Calculations on GaFe3Sb2 (#191) with MACE-MPA-0 (machine-learned potential) yield a K0 of 108 GPa.

Calculations on SnHf2C (#160) with PET-OMAD-S (machine-learned potential) yield a formation energy of -0.82 eV atom⁻¹.

With PET-OMat-S (machine-learned potential), we obtain for Ag4CuAl5 (P4/mmm) a shear modulus (VRH average) of 14.31 GPa, an isotropic Young's modulus in the Voigt–Reuss–Hill (VRH) scheme of 40.82 GPa, a c11 of 128.3 GPa, a c12 of 88.38 GPa, a c13 of 68.29 GPa and a c33 of 125.1 GPa.

Calculations on β-InSe (#194) (uniaxial [11-20] strain of +1%) with rVV10 yield a strain-induced change in total energy of 0.458 meV atom⁻¹ and a uniaxial normal stress (compression negative) of 0.466 GPa.

With MN12-SX, we obtain for PbAg2SrCl6 (#148) a calculated VBM–CBM gap of 4.59 eV.

With HSE, we obtain for AlBN2 (#115) (+0.75% shear, axes [100] and [001]) a calculated direct gap Eg,dir of 4.447 eV.

With PET-OMAD-S (machine-learned potential), we obtain for AlCa3O (#221) a mean atomic volume of 21.8 Å3/atom.

Calculations on AlGa2PSb2 (#156) with GGA-PBEsol yield a lowest optical phonon frequency at Γ (imaginary shown as negative) of 42.42 cm-1.

With GGA-PBEsol, we obtain for In3AsSeS (#5) a mean density of states in a window of roughly ±0.4 eV centred on EF of 0.275 states/eV per atom and a maximum phonon frequency at Γ (simulation cell) of 184.9 cm-1.

With r²SCAN, we obtain for In4ZnSb4S (#160) a crystallographic density Dx of 5.348 g/cm³, a ⟨dNN⟩ of 2.699 Å, an a of 4.537 Å, a unit-cell parameter c of 54.53 Å and an average of the 4 shortest interatomic distances from the Sb site of 2.792 Å.

With r²SCAN+D4, we obtain for AgCs2Cl7 (#139) a formation energy of -1.22 eV atom⁻¹.

With GGA-PBEsol, we obtain for InNaK2I4 (#10) a mean atomic volume of 39.9 Å3/atom.

With GGA-PBEsol, we obtain for ZnPt2Au (#119) (under biaxial strain of -1% in the (001) plane) (remark: without LO-TO splitting) a highest Γ-point phonon frequency of 181 cm-1.

With HSE, we obtain for Ba2FeH6 (Fm-3m) a mean atomic volume of 13.3 Å3/atom.

With HSE, we obtain for MgBa2S2Br2 (#139) a calculated direct gap Eg,dir of 3.834 eV.

Calculations on rutile-type WO2 (under biaxial strain of +1% in the (100) plane) with r²SCAN yield a mean atomic volume of 11.1 Å3/atom. As measured, unstrained WO2 (P21/c) has a volume of 11.09 Å³/atom (diffraction).

With HSE, we obtain for LaCsS2 (#194) (in the CsTbS2 lattice) a calculated VBM–CBM gap of 3.09 eV.

Calculations on Cs2Al2SeS3 (Pm) with vdW-DF-cx (remark: doubtful: it includes the strain energy of another functional's geometry) yield a formation energy of -1.37 eV atom⁻¹.

With r²SCAN, we obtain for Y2GeS (#122) (in the In2GeS lattice) a calculated direct gap Eg,dir of 0.502 eV.

With GGA-PBEsol, we obtain for LiPd2Si (Fm-3m) a mean atomic volume of 12.7 Å3/atom.

Calculations on Cu2GaZn3 (P-4m2) with MACE-MPA-0 (machine-learned potential) yield a c44 of 18.76 GPa, a VRH Poisson's ratio of 0.417, a longitudinal sound speed in the polycrystalline material of 3.628 km/s, an isotropic aggregate VS of 1.367 km/s and a Debye temperature (elastic) of 181.8 K.

With GGA-PBEsol, we obtain for ScAgO (P4/nmm) a formation energy of -2.00 eV atom⁻¹.

Calculations on c-Zr3N4 (#220) with GGA-PBEsol (remark: without LO-TO splitting) yield a highest Γ-point phonon frequency of 651 cm-1.

With MACE-MPA-0 (machine-learned potential), we obtain for ScLuRb2S4 (#10) a K0 of 44 GPa.